Calculated properties

Crystal & Space group & Case & measured & Theory & Remark & Result \\
\hline
half-Heusler ScPdSb & F$\bar{4}$3m & - & - & DFT-HSE06 & - & heat of formation -1.28 eV per atom \\
CdZn$_2$SeTe$_2$ & P2 & +2.4% uniaxial deformation along [010], cell otherwise fixed & - & DD-PBE0 & - & computed bandgap 0.59 eV \\
chalcopyrite-type zinc germanium phosphide & - & shear strain of +3.38% between the [100] and [001] directions & unstrained ZnGeP2 (I-42d): band gap 2.0 eV (single crystal, absorption edge and electroreflectance) & DFT-PBEsol & - & computed bandgap 0.87 eV \\
V$_2$GeSi$_3$ & Amm2 & - & - & HISS & - & computed bandgap 0.00 eV \\
Sc$_2$BiSbO$_8$ & Immm & - & - & DFT-r2SCAN & - & directionally averaged hole effective mass (harmonic mean) 1.639 m0 \\
Cs4H3F & I4/mmm & - & - & DFT-r2SCAN & without LO-TO splitting & highest optical phonon frequency at Γ 587 1/cm \\
wurtzite AlN & P63mc & -3.6% biaxial strain in the (10-10) plane & unstrained AlN (P63mc): volume 10.43 Å³/atom (diffraction) & DFT-PBEsol & - & volume 10.0 Å³ per atom \\
Ti$_2$TaMo$_3$ & Cmmm & [100] axis strained uniaxially by +1% & - & DFT (LDA) & - & density of electronic states g(E) within roughly 0.2 eV on either side of the Fermi level 1.344 states/eV per atom; strain energy 0.430 meV atom⁻¹; uniaxial stress (+ tensile, − compressive) 1.043 GPa \\
In3AlAs4 & I-42m & - & - & r²SCAN+D3(BJ)-ATM & - & computed minimum direct band gap 0.743 eV \\
Ru2Si & Fm-3m & - & - & RPA@r²SCAN & doubtful: it includes the strain energy of another functional's geometry & heat of formation -0.01 eV per atom \\
La$_4$Ti$_3$O$_{12}$ & R$\bar{3}$ & +2.4% (11$\bar{2}$0) biaxial strain & unstrained La4Ti3O12 (R-3): volume 12.33 Å³/atom (diffraction) & PET-OMat-S (machine-learned potential) & - & volume 13.0 Å³ per atom \\
KSe8 & I4/mmm & - & - & DFT-PBEsol & - & minimum optical phonon frequency ω$_{min}$ at the Γ point (imaginary modes negative) -79.51 1/cm \\
Sc$_4$As$_3$S & Cmmm & - & - & DFT (LDA) & - & volume 18.7 Å³ per atom \\
ZnHfO$_3$ & R3c & - & - & r²SCAN+D3(BJ)-ATM & - & volume 11.5 Å³ per atom \\
In$_2$Si & I4/mcm & - & - & DFT-r2SCAN & - & heat of formation 0.28 eV per atom \\
CdMgO2 & P63/mmc & - & - & DFT-PBEsol & - & minimum optical phonon frequency ω$_{min}$ at the Γ point (imaginary modes negative) -149.0 1/cm \\